1. nine-layer rhombohedral barium ruthenium trioxide: revPBE m_spin(Ru) 0.75 Bohr magnetons
2. RuO2 (space group Pa-3): DFT-r2SCAN m_spin(Ru) 0.57 Bohr magnetons
3. K2NiF4-type SRO214: MS2 m_spin(Ru) 1.06 Bohr magnetons
4. Ba4Ru3O10 (space group Cmce): vdW-DF2 m_spin(Ru) 0.94 Bohr magnetons; vs observed: ordered moment = 1 μB (for Ru, neutron powder diffraction)